DFT results

MgCdHg2Te4 (space group P-42m, tetragonal) by r2SCAN meta-GGA => lowest q = 0 optical phonon frequency ν_opt (minus sign if imaginary) 14.61 cm⁻¹, κl,avg (300 K) 1.050 W/m-K, κL (⊥ c, 300 K) 1.139 W/m-K, mean κ_lat of the monoisotopic crystal at T = 300 K 1.053 W/m-K
NiPtPd8Bi2 (space group C2/m, monoclinic) by HSE06 hybrid DFT => electronic density of states near the Fermi level (within about 0.4 eV) 0.508 states/eV per atom, largest normal-mode wavenumber at the simulation cell's Brillouin-zone center 196.6 cm⁻¹, E_mix (ref. PtPd4Bi and NiPd4Bi, both C2/m) -0.406 meV atom⁻¹
C15 NbCr2 (space group Fd-3m), +1.5% biaxial strain in the (001) plane by BEEF-vdW => V/N 14.1 A^3/atom; vs expt.: unstrained NbCr2 (Fd-3m): volume = 14.13 Å³/atom (diffraction)
Sr2Ni2Ru2Si3Ge (space group C2, monoclinic) by PET-OMat-S (machine-learned potential) => transverse acoustic velocity vT in polycrystalline form 3.059 km/s, θD^el 384.7 K
LiCrBr4 (space group I-4, tetragonal) by PBEsol+DMFT => maximum long-time d-shell magnetic moment in the paramagnetic phase 3.083 Bohr magnetons, largest instantaneous d-shell magnetic moment 3.256 Bohr magnetons
SnZrF6 (space group R-3, rhombohedral) by evGW0@r2SCAN => calculated lowest direct bandgap 7.851 eV
Y3LuGaB3 (space group Cm, monoclinic) by r2SCAN meta-GGA (remark: doubtful: two programs disagree under PBEsol) => mean bond length at the Ga site for 2-fold coordination 2.246 Å
Ta2VGeSi5 (space group C2, monoclinic) by rVV10 => electronic density of states near the Fermi level (within about 0.2 eV) 0.415 states/eV per atom
LiFe2IO6 (space group R3, rhombohedral) by r2SCAN+rVV10 => V/N 11.2 A^3/atom
Zr4SiGe (space group Imma) by GGA-PBEsol => calculated band gap Eg 0.00 eV
InGa4P3Sb2 (space group R3m, rhombohedral), -1.5% (0001) biaxial strain by r2SCAN50 => strain energy per atom 5.952 meV atom⁻¹, mean in-plane normal stress in the tension-positive convention -2.744 GPa
Ti3GaC (space group Cmcm, orthorhombic) by r2SCAN+SOC => V/N 14.0 A^3/atom
ordered Ge0.25Si0.75 (space group P2/m, monoclinic) by PET-OMat-S (machine-learned potential) => κl,avg (300 K) 55.08 W/m-K, mean κ_lat of the monoisotopic crystal at T = 300 K 61.61 W/m-K; vs expt.: Ge0.25Si0.75 (alloy, amorphous): thermal conductivity = 0.76 W/(m K) (298 K, cross-plane, sputtered film)
RbLi2YCl6 (space group R-3) by TPSSh => calculated lowest direct bandgap 6.477 eV
HfNbSi2O7 (space group C2, monoclinic), in the HfVSi2O7 lattice by r2SCAN meta-GGA (remark: without LO-TO splitting) => highest Γ-point phonon frequency 1251 cm⁻¹
BaAgCl6 (space group R-3m) by PET-MAD-S 1.6 (machine-learned potential) (remark: without LO-TO splitting) => highest Γ-point phonon frequency 268 cm⁻¹
Sr2MgP2 (space group Cmc21) by GGA-PBEsol => static k value 15.1
CdBiO2Cl (space group P21/m) by SevenNet-0+D3(BJ) (machine-learned potential) => enthalpy of formation -1.31 eV/atom
YSO (space group Cmce, orthorhombic) by r2SCAN+rVV10 => harmonic mean of the directional hole effective masses 0.600 mₑ
Sc2Ga2InN5 (space group Immm, orthorhombic) by GGA-PBEsol (remark: doubtful) => harmonic mean of the directional hole effective masses 0.475 mₑ
Mg2Zn2S3Se (space group Pm), -1.6% uniaxial strain along [010] by GGA-PBEsol => lowest q = 0 optical phonon frequency ν_opt (minus sign if imaginary) 61.36 cm⁻¹, average high-frequency dielectric constant 5.259, long-wavelength index of refraction (isotropic average) 2.293
ordered AlAs0.4P0.6 (space group R3m, rhombohedral) by PET-MAD-S 1.6 (machine-learned potential) => enthalpy of formation -0.68 eV/atom
Pb3SnSe2S2 (space group C2/m, monoclinic) by PET-OMat-S (machine-learned potential) => bulk modulus B0 48 GPa
Sr3PdAs4 (space group Immm, orthorhombic), +1.2% (001) biaxial strain by GGA-PBEsol (remark: without LO-TO splitting) => highest Γ-point phonon frequency 235 cm⁻¹
MgInGa4S8 (space group F-43m, cubic), -3% uniaxial deformation along [111], cell otherwise fixed by r2SCAN meta-GGA => lowest q = 0 optical phonon frequency ν_opt (minus sign if imaginary) 69.06 cm⁻¹
VAu (space group Pmma, orthorhombic) by PET-MAD-S 1.6 (machine-learned potential) => enthalpy of formation 0.02 eV/atom
BaSnWO6 (space group P312, trigonal) by r2SCAN+rVV10 => enthalpy of formation -2.47 eV/atom
Sr2CuO4 (space group I4/mmm, tetragonal) by PBEsol+DMFT => maximum long-time d-shell magnetic moment in the paramagnetic phase 0.034 Bohr magnetons, largest instantaneous d-shell magnetic moment 0.921 Bohr magnetons, quasiparticle mass enhancement factor m*/mb 1.085
Ga2Al2AsSb3 (space group Cm, monoclinic) by GGA-PBEsol => electron effective mass m* 0.06 mₑ
Bi4O7 (space group P-1, triclinic), +1% (001) biaxial strain by r2SCAN meta-GGA (remark: without LO-TO splitting) => highest Γ-point phonon frequency 650 cm⁻¹
NiPtCu8 (space group P4/m, tetragonal) by r2SCAN+rVV10+SOC => V/N 11.6 A^3/atom
ZnSiSb2 (space group I-42d, tetragonal) by r2SCAN meta-GGA => V/N 27.5 A^3/atom